* rutile VO2 (space group P42/mnm): GGA-PBE (remark: without LO-TO splitting) highest phonon wavenumber at q = 0 (without LO–TO splitting) 660 cm⁻¹; vs expt.: VO2 (low-temperature phase, P21/c): highest zone-centre phonon 710 cm⁻¹ (infrared-active, E perpendicular to a_m, infrared spectroscopy)
* orthorhombic ordered AlAs$_{0.75}$Sb$_{0.25}$ (space group Pmm2, no. 25): PET-MAD-S 1.6 (machine-learned potential) (remark: without LO-TO splitting) highest phonon wavenumber at q = 0 (without LO–TO splitting) 373 cm⁻¹
* Li2MgSb (space group P4/mmm), on the lattice of Li2MgBi: PET-OMAD-S (machine-learned potential) (remark: without LO-TO splitting) highest phonon wavenumber at q = 0 (without LO–TO splitting) 297 cm⁻¹
* GaP, +1.5% shear strain between [110] and [001]: GFN1-xTB (tight binding) (remark: without LO-TO splitting) highest phonon wavenumber at q = 0 (without LO–TO splitting) 305 cm⁻¹; vs expt.: unstrained GaP (zinc blende, F-43m): highest zone-centre phonon 367.3 cm⁻¹ (300 K, Raman scattering)
* Sb$_2$Te$_3$, 2D slab, +3% biaxial strain in its plane: CHGNet 0.3.0 (machine-learned potential) (remark: without LO-TO splitting) highest phonon wavenumber at q = 0 (without LO–TO splitting) 99 cm⁻¹
* rhombohedral Sn$_2$CdMnO$_6$ (space group R3, no. 146): MACE-MPA-0 (machine-learned potential) (remark: without LO-TO splitting) highest phonon wavenumber at q = 0 (without LO–TO splitting) 578 cm⁻¹
* marcasite-type OsSb$_2$, +2% uniaxial strain along [100]: r²SCAN (remark: without LO-TO splitting) highest phonon wavenumber at q = 0 (without LO–TO splitting) 230 cm⁻¹
* tetragonal ordered RbCl$_{0.5}$Br$_{0.5}$ (space group P4/mmm, no. 123), +3% biaxial strain in the (001) plane: GGA-PBE (remark: without LO-TO splitting) highest phonon wavenumber at q = 0 (without LO–TO splitting) 114 cm⁻¹
* cubic Sc$_3$BSn (space group Pm$\bar{3}$m, no. 221): r²SCAN (remark: without LO-TO splitting) highest phonon wavenumber at q = 0 (without LO–TO splitting) 490 cm⁻¹
* cubic HfSr$_2$GeO$_6$ (space group Fm$\bar{3}$m, no. 225): MACE-MPA-0+D3(BJ) (machine-learned potential) (remark: without LO-TO splitting) highest phonon wavenumber at q = 0 (without LO–TO splitting) 804 cm⁻¹
* orthorhombic ordered Ge$_{0.125}$Si$_{0.875}$ (space group Amm2, no. 38), +0.5% uniaxial strain along [001]: CHGNet 0.3.0 (machine-learned potential) (remark: without LO-TO splitting) highest phonon wavenumber at q = 0 (without LO–TO splitting) 397 cm⁻¹
* rhombohedral ZrMg$_2$GeO$_6$ (space group R3, no. 146): SevenNet-l3i5 (machine-learned potential) (remark: without LO-TO splitting) highest phonon wavenumber at q = 0 (without LO–TO splitting) 643 cm⁻¹
* NbMoC (space group P4/nmm): MACE-MPA-0 (machine-learned potential) (remark: without LO-TO splitting) highest phonon wavenumber at q = 0 (without LO–TO splitting) 607 cm⁻¹
* tetragonal AlIn$_2$P$_2$Sb (space group I$\bar{4}$m2, no. 119): PET-MAD-S 1.6 (machine-learned potential) (remark: without LO-TO splitting) highest phonon wavenumber at q = 0 (without LO–TO splitting) 383 cm⁻¹
* rhombohedral ordered CdSe$_{0.5}$Te$_{0.5}$ (space group R3m, no. 160), +1% biaxial strain in the (0001) plane: GGA-PBE (remark: without LO-TO splitting) highest phonon wavenumber at q = 0 (without LO–TO splitting) 162 cm⁻¹
* hexagonal ordered Ge$_{0.75}$Si$_{0.25}$ (space group P$\bar{6}$m2, no. 187), -1.5% uniaxial strain along [0001]: PET-OMAD-S (machine-learned potential) (remark: without LO-TO splitting) highest phonon wavenumber at q = 0 (without LO–TO splitting) 393 cm⁻¹
* monoclinic PtHfS$_2$Se$_2$ (space group Pm, no. 6): r²SCAN+rVV10 (remark: without LO-TO splitting) highest phonon wavenumber at q = 0 (without LO–TO splitting) 332 cm⁻¹
* cubic Cu$_2$O (space group Pn$\bar{3}$m, no. 224), +3% uniaxial strain along [110]: GGA-PBE (remark: without LO-TO splitting) highest phonon wavenumber at q = 0 (without LO–TO splitting) 610 cm⁻¹; vs expt.: unstrained Cu2O (cuprite, Pn-3m): highest zone-centre phonon 605 cm⁻¹ (single crystal, infrared reflectance with Kramers-Kronig transformation)
* hexagonal WGe (space group P$\bar{6}$m2, no. 187): PET-OMat-S (machine-learned potential) (remark: without LO-TO splitting) highest phonon wavenumber at q = 0 (without LO–TO splitting) 278 cm⁻¹
* trigonal NiCl$_2$ (space group P$\bar{3}$m1, no. 164): DFT-LDA (remark: without LO-TO splitting) highest phonon wavenumber at q = 0 (without LO–TO splitting) 277 cm⁻¹
* half-Heusler BiNiY, -1.5% biaxial strain in the (001) plane: r²SCAN+rVV10 (remark: without LO-TO splitting) highest phonon wavenumber at q = 0 (without LO–TO splitting) 196 cm⁻¹
* orthorhombic Ti$_2$SrSnO$_6$ (space group Amm2, no. 38): r²SCAN (remark: without LO-TO splitting) highest phonon wavenumber at q = 0 (without LO–TO splitting) 729 cm⁻¹
* monoclinic TaLa$_2$KO$_6$ (space group P2$_1$/c, no. 14): MACE-MPA-0 (machine-learned potential) (remark: doubtful; without LO-TO splitting) highest phonon wavenumber at q = 0 (without LO–TO splitting) 725 cm⁻¹
* ZrN (space group F-43m): SevenNet-0 (machine-learned potential) (remark: without LO-TO splitting) highest phonon wavenumber at q = 0 (without LO–TO splitting) 278 cm⁻¹
* CdHgSe2 (space group P-4m2), -1.5% biaxial strain in the (001) plane: GGA-PBE (remark: without LO-TO splitting) highest phonon wavenumber at q = 0 (without LO–TO splitting) 167 cm⁻¹
* tetragonal ordered In$_{0.75}$Ga$_{0.25}$Te (space group I$\bar{4}$2m, no. 121): PET-MAD-S 1.6 (machine-learned potential) (remark: without LO-TO splitting) highest phonon wavenumber at q = 0 (without LO–TO splitting) 207 cm⁻¹
* orthorhombic ordered Sn$_{0.5}$Si$_{1.5}$GeC (space group Pmm2, no. 25): PET-MAD-S 1.6 (machine-learned potential) (remark: doubtful: it relaxed to a cell whose proportions differ from the given one's by over 8%; without LO-TO splitting) highest phonon wavenumber at q = 0 (without LO–TO splitting) 694 cm⁻¹
* SnSe$_2$, 2D slab, on the lattice of SnS2: r²SCAN (remark: without LO-TO splitting) highest phonon wavenumber at q = 0 (without LO–TO splitting) 283 cm⁻¹
* cubic AgW (space group Pm$\bar{3}$m, no. 221), at 2 GPa: EAM (force field) (remark: without LO-TO splitting) highest phonon wavenumber at q = 0 (without LO–TO splitting) 195 cm⁻¹
* SnCdSSe (space group R3m): PET-OMAD-S (machine-learned potential) (remark: without LO-TO splitting) highest phonon wavenumber at q = 0 (without LO–TO splitting) 196 cm⁻¹
* cubic Li$_3$Ge (space group Fm$\bar{3}$m, no. 225): PET-OMAD-S (machine-learned potential) (remark: without LO-TO splitting) highest phonon wavenumber at q = 0 (without LO–TO splitting) 389 cm⁻¹
* hexagonal ordered Zr$_{0.5}$Ti$_{0.5}$Ge (space group P$\bar{6}$m2, no. 187): PET-OMAD-S (machine-learned potential) (remark: without LO-TO splitting) highest phonon wavenumber at q = 0 (without LO–TO splitting) 298 cm⁻¹